Simulation summary

Calculations on Ta<sub>5</sub>Al<sub>3</sub> (No. 12) with r2SCAN yield a calculated band gap including spin-orbit coupling of 0.00 eV.
Calculations on SbPO<sub>4</sub> (No. 11) with r²SCAN+rVV10 yield a bulk modulus B<sub>0</sub> of 46 GPa. Experimentally, SbPO4 (P21/m) has a bulk modulus of 36 GPa (monoclinic layered, 300 K, high-pressure powder XRD).